Computed values

Experiment gives bulk AlP (F-43m) a band gap of 2.45 eV (300 K, indirect). With revTPSS, we obtain for a (112̄0)-oriented wurtzite AlP surface (No. 186) (9.7 Å film) a calculated band gap Eg of 2.0 eV.
Calculations on a (110)-oriented orthorhombic Zn₂CdMgO₄ surface (No. 38) (7.7 Å film) with HSEsol yield a calculated band gap Eg of 1.9 eV.
Experiment gives bulk Cs2O (R-3m) a band gap of 2.0 eV. With DFT-PBEsol, we obtain for a (112̄0)-oriented anti-CdCl2-type Cs₂O surface (No. 166) (8.2 Å film) a calculated band gap Eg of 0.8 eV.
With DFT-PBEsol, we obtain for tetragonal InHg₂ (No. 139) a calculated band gap Eg of 0.0 eV.
With HSE03, we obtain for tetragonal Si₂CGe (No. 122) a calculated band gap Eg of 1.0 eV.
When bulk Rh3Te4 (Cr3S4 type, C2/m) is measured, the band gap is 0 eV (metallic, no gap). Calculations on a (001)-oriented monoclinic Rh₃Te₄ surface (No. 12) (17.8 Å film) with DFT-PBEsol yield a calculated band gap Eg of 0.0 eV.
Calculations on a (100) slab of Al₂O₃ (about 12 Å thick) with HSE06@PBE yield a calculated band gap Eg of 6.2 eV.
Experiment gives WO3 (hexagonal, P6/mmm) a band gap of 2.74 eV (nanostructure, UV-vis diffuse reflectance). Calculations on a (112̄0)-oriented hexagonal WO₃ surface (No. 191) (8.6 Å film) with DFT-PBE yield a calculated band gap Eg of 0.6 eV.
With hybrid DFT (HSE06), we obtain for cubic In₄Sb₃As (No. 215) a calculated band gap Eg of 0.0 eV.
With DFT-PBE, we obtain for orthorhombic Cu₂SrO₃ (No. 65) a calculated band gap Eg of 0.0 eV.
Calculations on a (101̄0) slab of InP (about 10 Å thick, with As for the outermost P) with DFT-PBE yield a calculated band gap Eg of 0.0 eV.
Experimentally, InS (orthorhombic, Pnnm) has a band gap of 2.07 eV (4.2 K). With HSE06@PBE, we obtain for InS (P63/mmc) a calculated band gap Eg of 1.5 eV.
In experiments on bulk SiC (2H, P63mc), the band gap is 3.2 eV. Calculations on the (10-10) surface of 2H-SiC (P63mc) (16.0 Å film, hydrogen-capped) with hybrid DFT (HSE06) yield a calculated band gap Eg of 3.5 eV.
With DFT-PBEsol, we obtain for a (010)-oriented orthorhombic VScGe₂Si₂ surface (No. 38) (7.3 Å film) a calculated band gap Eg of 0.0 eV.
With DFT-PBEsol, we obtain for rhombohedral YLaB₆C₆ (No. 160) a calculated band gap Eg of 0.0 eV.
Calculations on a (001)-oriented MnP-type ZrTe surface (No. 62) (3.5 Å film) with DFT-PBE yield a calculated band gap Eg of 0.0 eV.
Calculations on a sheet of GeP with DFT-PBEsol yield a calculated band gap Eg of 1.5 eV.
With r²SCAN+rVV10, we obtain for monoclinic NiPtGeSi (No. 11) a calculated band gap Eg of 0.0 eV.
Calculations on SnSi2Ge3 (Imm2) with hybrid DFT (HSE06) yield a calculated band gap Eg of 0.8 eV.
Calculations on tetragonal VScCa₂O₆ (No. 87) with hybrid DFT (HSE06) yield a calculated band gap Eg of 2.9 eV.
Calculations on a sheet of ZrSn3S8 (P2/m) (1 layer) with HSE06@PBE yield a calculated band gap Eg of 1.8 eV.
Calculations on orthorhombic Sn₃SiO₈ (No. 71) with HSE06@PBE yield a calculated band gap Eg of 3.5 eV.
Calculations on orthorhombic SnSiO₄ (No. 65) with RPBE yield a calculated band gap Eg of 1.9 eV.
Experiment gives CdAg (Pm-3m) a band gap of 0 eV (metallic, no gap). Calculations on hexagonal CdAg (No. 187) with DFT-PBEsol yield a calculated band gap Eg of 0.0 eV.